DFT results

formula, symmetry, case, method, theoretical min. direct gap [eV], lab value
Ca2SnO4, Pbam, -0.5% uniaxial strain along [001], HSE06@PBE, 4.355, unstrained Ca2SnO4 (Pbam): band gap 5.05 eV
ScBiAl2O6, R3, +1.6% uniaxial strain along [1-100], PBE, 3.046, -
Al3BN4, #215, -, PBE0, 5.316, -
Bi5SbSe4Te5, #8, -, PBE+D3(BJ), 0.185, -
In3Ag5O4, #8, -, PBEsol0, 0.372, -
4H-zinc(II) selenide, -, (0001) plane strained biaxially by +2.4%, PBE0@PBE, 2.902, "unstrained ZnSe (zincblende, F-43m): band gap 2.67 eV"
cubic barium titanium oxide, -, +2.25% [110]/[001] shear strain, PBE+U, 2.080, "unstrained BaTiO3 (Pm-3m): band gap 3.41 eV (thermal gap from high-temperature equilibrium conductivity (above 600 C), conductivity minimum vs PO2)"
CdAl2SnO6, #164, (0001) plane strained biaxially by +0.75%, PBE0, 1.056, -
Hf2ZrTiO8, P2/m, -, HSE06, 3.982, -
InCu7O4, #12, "+2.25% (001) biaxial strain, out-of-plane dimension fixed", PBEsol, 0.630, -
HfSn2S3Se3, -, two-dimensional crystal, PBE, 0.926, -
W2SSe3, #156, [1-100] axis strained uniaxially by -1.5%, vdW-DF-C09, 1.435, -
FeSi-type RuSi, P213, -, r2SCAN, 0.399, band gap 0.26 eV (electrical transport)
MgV2O6 (magnesium metavanadate), #225, -, HSEsol, 0.854, -
α-germanium monosulfide, -, -, HSE06@PBE, 1.996, "smallest direct gap 1.6 eV (single crystal, room-temperature absorption)"
Cu2O, Pn-3m, "+1.5% uniaxial strain along [001], other dimensions held", HSEsol, 1.852, unstrained Cu2O (Pn-3m): band gap 2.0 eV (0 K)